DFT results

formula & symmetry & system & functional & calculated band-gap energy [eV] & lab value \\
\hline
Mo₆WTa & Pm, monoclinic & (001) plane strained biaxially by -0.5% & PBEsol & 0.00 & - \\
Th₃B₂C₃ & P2/m, monoclinic & uniaxially strained by +2% along [001], zero transverse strain & PBEsol & 0.00 & - \\
La₄N₂O₃ & P6̄m2, hexagonal & at 3 GPa & LAK & 0.40 & - \\
ordered Ge₀.₅Si₀.₅O₂ & P4̄2₁m, tetragonal & in the SnSiO₄ lattice & LDA & 0.55 & - \\
ordered BaZr₀.₅Ti₀.₅O₃ & Fm3̄m, cubic & (001) plane strained biaxially by +0.5% & LDA & 2.29 & unstrained BaZr0.5Ti0.5O3 (alloy, Pm-3m): band gap = 3.3 eV (diffuse reflectance) \\
TiWN₂ & P3m1, trigonal & - & PBE & 0.00 & - \\
ordered Zr₀.₄Ti₀.₆N & C2/m, monoclinic & at 3 GPa & r²SCAN & 0.00 & - \\
orthorhombic TiBaO₃ & - & -2.4% (001) biaxial strain, out-of-plane dimension fixed & GW (G0W0 from PBE) & 3.45 & unstrained TiBaO3 (perovskite, P4mm): band gap = 3.3 eV (approximate) \\
Sb₂SeTe₂ & - & two-dimensional structure, uniaxial strain of +1.5% parallel to the shortest primitive vector & PBEsol & 0.72 & - \\
SnHfMg₁₄ & Amm2, orthorhombic & - & PBE & 0.00 & - \\
AlB2N3 & P63/mmc & - & LDA & 2.25 & - \\
CdGeNBi & P3m1 & - & LAK & 0.00 & - \\
GeSi₂N₄ & Pm, monoclinic & - & AM05 & 3.58 & - \\
ordered Ge₀.₂Si₀.₈C & P3m1, trigonal & in the SnSi₄C₅ lattice & HSE06@PBE & 2.40 & - \\
V₂Se₅ & I4/mmm, tetragonal & at 1.5 GPa & WC & 0.00 & - \\
Ti₂NbHf₂C₅ & Imm2, orthorhombic & (001) plane strained biaxially by +2% & PBEsol & 0.00 & - \\